Computed values

Mg4SnSiO8 (P3m1), constrained to the Mg4GeSiO8 lattice by HSE06 hybrid DFT => computed smallest valence-to-conduction band gap at the same k-point 5.023 eV
LuNaSSe (I4_1md), +1.5% axial strain in the [110] direction by PBE+D3 => computed smallest valence-to-conduction band gap at the same k-point 1.965 eV
W2Se3Te (P3m1), -3% axial strain in the [11-20] direction by HSE06@PBE => computed smallest valence-to-conduction band gap at the same k-point 1.881 eV
Mg6O5S (P2/m), -2.25% axial strain in the [010] direction by HSE06@PBE => computed smallest valence-to-conduction band gap at the same k-point 2.965 eV
Mg3ZnO4 (magnesium zinc oxide) (R-3m) by RPBE => computed smallest valence-to-conduction band gap at the same k-point 3.076 eV
Mo2SeTe3 (P3m1), -1% axial strain in the [11-20] direction by HSE06@PBE => computed smallest valence-to-conduction band gap at the same k-point 1.482 eV
InGaAlSb3 (Imm2), -1% biaxial strain in the (100) plane by DFT (PBEsol) => computed smallest valence-to-conduction band gap at the same k-point 0.195 eV
zinc-blende GaN, ε_biax = +2% in the (110) plane by r2SCAN meta-GGA => computed smallest valence-to-conduction band gap at the same k-point 1.830 eV; vs experimental value: unstrained GaN (F-43m): band gap 3.28 eV
Ga3P2As (P3m1), ε_biax = -1.6% in the (0001) plane by HSE06@PBE => computed smallest valence-to-conduction band gap at the same k-point 2.227 eV
B1 SrTe by PBE+SOC => computed smallest valence-to-conduction band gap at the same k-point 2.157 eV; vs experimental value: smallest direct gap 3.6 eV (optical spectroscopy)
In5GaSe6, sheet, +1.2% biaxial strain in its plane by HSE06@PBE => computed smallest valence-to-conduction band gap at the same k-point 1.969 eV
jadeite (NaAlSi2O6), ε_biax = +0.75% in the (001) plane by HSE06@PBE => computed smallest valence-to-conduction band gap at the same k-point 7.336 eV
Sn3ZnO4 (tin zinc oxide), two-dimensional (2D) nanosheet, +1.5% in-plane biaxial strain by r2SCAN+rVV10 => computed smallest valence-to-conduction band gap at the same k-point 2.998 eV
Na2S (sodium sulfide) (Fm-3m), 4 GPa by GW (G0W0 from PBE) => computed smallest valence-to-conduction band gap at the same k-point 4.704 eV
Ge5SiN8 (Pm), -3.6% equibiaxial strain in (001), other strain components zero by r2SCAN meta-GGA => computed smallest valence-to-conduction band gap at the same k-point 3.622 eV
CdZn2O3 (cadmium zinc oxide) (Cm) by r2SCAN+rVV10 => computed smallest valence-to-conduction band gap at the same k-point 0.478 eV
wurtzite SiC by GW (G0W0 from PBE) => computed smallest valence-to-conduction band gap at the same k-point 4.968 eV; vs experimental value: SiC (3C, F-43m): smallest direct gap 5.8 eV (X5v-X1c critical point transition, assigned with band calculation, reflectivity)
cubic ZnS, ε_biax = +0.5% in the (111) plane by DFT (PBE) => computed smallest valence-to-conduction band gap at the same k-point 2.176 eV; vs experimental value: unstrained ZnS (β, F-43m): band gap 3.6 eV (0 K)
wurtzite InP by r2SCANh => computed smallest valence-to-conduction band gap at the same k-point 1.680 eV; vs experimental value: InP (P63mc): band gap 1.42 eV (nanostructure, 300 K, photoluminescence)
Cd2SeTe (P3m1), -0.8% biaxial strain in the (0001) plane by HSE06 hybrid DFT => computed smallest valence-to-conduction band gap at the same k-point 1.127 eV
hexagonal-diamond Ge (P63/mmc) by r2SCAN meta-GGA (remark: doubtful: the gap is so narrow that the bands may be crossed or inverted) => computed smallest valence-to-conduction band gap at the same k-point 0.095 eV
Al3B3N4As2 (Amm2), constrained to the Al3B3N4P2 lattice by PBE+D3(BJ) => computed smallest valence-to-conduction band gap at the same k-point 1.080 eV
SiSn (P3m1) by HSE06 hybrid DFT => computed smallest valence-to-conduction band gap at the same k-point 0.801 eV
GeSi5C6 (P3m1), 6 GPa by GFN1-xTB (tight binding) => computed smallest valence-to-conduction band gap at the same k-point 3.074 eV
LiBiPb2O6 (R3) by PBE+U => computed smallest valence-to-conduction band gap at the same k-point 1.162 eV
W2Mo2Te5SSe2 (Cm) by HSE03 => computed smallest valence-to-conduction band gap at the same k-point 1.226 eV
1T-SnSe2, +1.5% [1-100]/[11-20] shear strain by DFT-LDA (remark: doubtful: the gap is so narrow that the bands may be crossed or inverted) => computed smallest valence-to-conduction band gap at the same k-point 0.698 eV; vs experimental value: unstrained SnSe2 (CdI2 type, P-3m1): smallest direct gap 1.62 eV (single crystal, 300 K, forbidden direct transitions, optical absorption edge)
Hf3GeO8 (Cmmm), 6 GPa by HSE06@PBE => computed smallest valence-to-conduction band gap at the same k-point 2.955 eV
KPt2S3 (potassium platinum sulfide) (R-3m) by DFT (PBEsol) => computed smallest valence-to-conduction band gap at the same k-point 1.179 eV
HfZr2SiO8 (Amm2), on the lattice of HfZr2GeO8 by HSE06 hybrid DFT => computed smallest valence-to-conduction band gap at the same k-point 5.150 eV
vacancy-ordered double perovskite Cs2TeCl6 (Fm-3m), +2% biaxial strain in the (001) plane, other dimensions held by HSE06@PBE => computed smallest valence-to-conduction band gap at the same k-point 3.692 eV
hexagonal CrSi2, uniaxially strained by +2.4% along [0001], zero transverse strain by rSCAN => computed smallest valence-to-conduction band gap at the same k-point 0.788 eV; vs experimental value: unstrained CrSi2 (P6222): smallest direct gap 0.67 eV (optical absorption)